Calculated properties

rock-salt zirconium monocarbide(0 0 1) in Fm-3m, 9.3 Å thick by rVV10 → work function 4.09 eV; vs lab value: ZrC (Fm-3m): work function 3.5 eV
Nb2CN(0 1 0) in Pmmn, 4.4 Å thick by PBEsol → work function 3.41 eV
TiNiSi4(11-20) in R-3m, 7.3 Å thick by PBE → work function 4.54 eV
NbSSe, two-dimensional crystal, +1% in-plane biaxial strain by r2SCAN (remark: doubtful) → work function 5.81 eV
chromium trichloride, Cr-site Mg in a sheet, site fraction 1/8 by PBE → work function 6.85 eV
HfZrS2Te2 in Pm, two-dimensional crystal, thickness 1 layer by r2SCAN → work function 4.67 eV
Ru5Ni(1 0 0) in Pmn2_1, 6.8 Å thick by PBE → work function 4.50 eV
aluminum, film, in (0001) orientation,, thickness ≈ 12 Å by PBE → work function 4.04 eV
Mg3Cd, (111) film, about 13 Å thick, with Li for the outermost Cd by RPBE → work function 3.30 eV
α′-Ag3In in Pm-3m, (111) surface, 7.2 Å film by LDA → work function 4.67 eV
Mn2IrCoGe2(11-20) in P-6m2, 6.2 Å thick by PBEsol → work function 4.79 eV
AgCuAl2, film, in (110) orientation,, thickness ≈ 8 Å, Au substituted for the outermost Ag by r2SCAN → work function 4.60 eV
Hf6C5(1 1 0) in C2/m, 14.1 Å thick by PBE → work function 2.91 eV
Si2CGe(1 0 0) in P-4m2, 5.2 Å thick by PBEsol (remark: doubtful) → work function 4.70 eV
LaIrSi3(1 0 0) in I4mm, 4.3 Å thick by LDA → work function 4.53 eV
Ni2AsBi in P-6m2, (11-20) surface, 5.7 Å film by PBE → work function 4.52 eV